At the DFT-r2SCAN level, ScGa₂N₃ in #156 shows a computed VBM–CBM gap of 2.38 eV. At the HSEsol level, HfTiZr₂Se₈ in #121 (remark: doubtful: the step to a band edge, which was taken from another method's bands, may not hold here) shows a computed VBM–CBM gap of 0.98 eV. At the DFT-r2SCAN level, Sr₂InTaO₆ in #123 (in the unit cell of Sr₂InVO₆) shows a computed VBM–CBM gap of 0.60 eV. Experiment gives unstrained Sr2InTaO6 (P21/c) a band gap of 3.84 eV (powder, diffuse reflectance). According to DFT-PBE, Zr₃P₂S₃ in #189 (-0.5% strain applied along the [0001] axis) has a computed VBM–CBM gap of 0.00 eV. According to BLYP, ZrSi₂O₆ in #21 has a computed VBM–CBM gap of 4.96 eV. According to DFT-PBEsol, TaSSe in #187 (in the unit cell of ReSSe) has a computed VBM–CBM gap of 0.00 eV. When unstrained TaSSe (phase not stated) is measured, the band gap is 0 eV (a metal, no gap). According to AM05, Mg₄Zn₃O₇ in #44 (under biaxial strain of +3% in the (010) plane, other dimensions fixed) has a computed VBM–CBM gap of 1.79 eV. At the DFT-PBEsol level, rocksalt LaTe ((110) plane strained biaxially by +1.5%) shows a computed VBM–CBM gap of 0.00 eV. Measurements on unstrained LaTe (NaCl type, Fm-3m) find a band gap of 0 eV (a metal, no gap). At the TPSS level, CaMg₂Bi₂ in #164 shows a computed VBM–CBM gap of 0.62 eV. At the DFT-PBEsol level, CoPd in #187 shows a computed VBM–CBM gap of 0.00 eV. Measurements on Pd0.5Co0.5 (alloy) find a band gap of 0 eV (metallic, no gap). At the DFT-PBEsol level, NiCO₃ in #167 (moments aligned ferromagnetically) shows a computed VBM–CBM gap of 0.79 eV. According to LAK, CsK₂ in #194 ((0001) plane strained biaxially by -3%) has a computed VBM–CBM gap of 0.00 eV. According to HSE06@PBE, B₄SbP₃ in #215 has a computed VBM–CBM gap of 1.59 eV. According to HSE06@PBE, corundum-type In₂O₃ in #167 has a computed VBM–CBM gap of 2.44 eV. As measured, it has a band gap of 3.0 eV (corundum type, approximate). At the DFT-HSE06 level, cuprite-type Ag₂O shows a computed VBM–CBM gap of 1.20 eV. Experimentally, it has a band gap of 1.46 eV (p-type). At the HSE06@PBE level, Ga₂AlN₃ in #71 (-0.5% strain applied along the [001] axis) shows a computed VBM–CBM gap of 2.55 eV. Experimentally, Ga2AlN3 (alloy, P63mc) has a band gap of 4.09 eV (film, photoluminescence peak).